Simulation summary

| Crystal | Symmetry | System | Method | Remark | Result | expt. |
|---|---|---|---|---|---|---|
| Si3Bi4 | P-43m, No. 215 | - | WC | without LO-TO splitting | maximum zone-center phonon frequency (no LO-TO splitting) 328 cm⁻¹ | - |
| A15 V3Si | Pm-3n | - | MS-B86bl | - | heat of formation -0.5 eV/atom | formation enthalpy = -154.9 kJ/mol (cubic) |
| Pt2NiAgAl8 intermetallic | P2/m, No. 10 | - | MACE-MPA-0 (machine-learned potential) | - | G_Hill 28.51 GPa; E_Hill 79.19 GPa; polycrystalline Poisson's ratio ν (Hill average) 0.389; longitudinal acoustic velocity (polycrystalline average) 4.661 km/s; speed of sound (shear waves, polycrystal) 1.987 km/s; ΘD (elastic) 272.3 K | - |
| KRhAu3C6N6 | P312, No. 149 | - | DFT-LDA | - | density of states N(E) averaged over approximately EF ± 0.4 eV 0.246 states/eV per atom; spin polarization near EF 40.60 %; largest local spin magnetic moment μ_spin 0.532 μ_B | - |
| carbon diselenide (CSe2) | C2/c, No. 15 | - | HSE06+D3(BJ) | - | bulk modulus 7 GPa | - |
| Cs3Rb3Bi2 intermetallic | P3m1, No. 156 | - | vdW-DF2 | doubtful: it includes the strain energy of another functional's geometry | heat of formation -0.5 eV/atom | - |
| Hf2NbMo3 | R-3m | - | PET-MAD-S 1.6 (machine-learned potential) | - | G_Hill 62.06 GPa; E_Hill 165.9 GPa; elastic constant C11 255.6 GPa; elastic constant C12 139.0 GPa; elastic constant C13 110.0 GPa; elastic constant C33 297.5 GPa | - |
| lutetium copper oxide LuCuO3 | Pm-3m, No. 221 | using the LaCuO3 cell parameters | r2SCAN meta-GGA | - | mean NN distance 2.081 angstrom; mean distance between the lutetium site and the 12 closest atoms 2.717 angstrom | - |
| Ca2ZnO3 | P-3m1 | - | AM05 | doubtful: it includes the strain energy of another functional's geometry | heat of formation -2.3 eV/atom | - |
| Na4Ba2SrCaBi4 | C2/m, No. 12 | - | r2SCAN meta-GGA | - | hole effective mass (harmonic mean over directions) 0.134 m₀ | - |
| Rb2CaSe2O8 | R-3m | -1.5% biaxial strain in the (0001) plane | r2SCAN meta-GGA | - | atomic volume 15 A^3/atom | - |
| NiCu3Al3 intermetallic | R3m, No. 160 | - | vdW-DF2 | - | density of states N(E) averaged over approximately EF ± 0.2 eV 0.426 states/eV per atom | - |
| VPd3 | Fmmm | +1% biaxial strain in the (001) plane | MEAM (force field) | - | atomic volume 15 A^3/atom | unstrained VPd3 (I4/mmm): volume = 14.34 Å³/atom (diffraction) |
| TiPdGe | P-62m | - | r2SCAN meta-GGA | - | lattice parameter a 6.594 angstrom; cell length c 3.715 angstrom; theoretical density 8.080 g/cm3; mean NN distance 2.562 angstrom; d_min(Ge–first shell) 2.477 angstrom; maximum first-shell bond length around germanium 2.723 angstrom | a = 6.603, c = 3.7 Å (X-ray diffraction) |
| ErOCl | P4/nmm, No. 129 | - | r2SCAN meta-GGA | doubtful: the cell isn't fully relaxed | atomic volume 17 A^3/atom | - |
| Rb2LiSbF6 | Fm-3m, No. 225 | - | DD-RSH-CAM | - | theoretical minimum direct band gap 8.231 eV | - |